DFT results

Formula & Symmetry & expt. & Theory & Volume [Å³ per atom] \\
\hline
Ca3GeSe2S2 & Cc & - & r²SCAN & 25 \\
Ba8Bi8AtCl39 & P1 & - & HSEsol & 33 \\
Al4Nb3O14 & P3 & - & r²SCAN & 10 \\
CdZnMn2Te4 & P-42m & - & r²SCAN+rVV10 & 31 \\
Cd2O(O2) & P2_1/c & - & r²SCAN & 13 \\
Ca4TiN4 & P-43m & Ca4TiN4 (P-1): volume = 15.77 Å³/atom (diffraction) & HSEsol & 14 \\
K2SrO2 & P-3m1 & - & r²SCAN+rVV10 & 19 \\
Be3Hf2O7 & P-42_1m & - & r²SCAN & 9 \\